Crystal, Symmetry, Case, experiment, Method, Net magnetic moment [μB per atom]
cubic Co4AlSi3, Im-3m, -, -, LDA (VWN), 0.25
orthorhombic Y2Mn2CoNiGe4, C222, -, -, MVS, 0.89
trigonal Ti2V3S4Se6, P3m1, -, -, TASK, 0.22
cubic FeCo2Ga, Fm-3m, under uniaxial strain of -1.5% in the [111] direction, unstrained FeCo2Ga (Fm-3m): saturation moment per atom = 1.26 μB, rSCAN, 1.28
PRhF6, R-3, -, -, WC, 0.25
tetragonal Pb2Fe2OS2F2, I4/mmm, at a pressure of 6 GPa, -, PBEsol+SOC, 0.81
cubic Cu6SiO8, F-43m, -, -, DFT-PBEsol, 0.33
orthorhombic Ta2VCo, Immm, -, -, optB86b-vdW, 0.08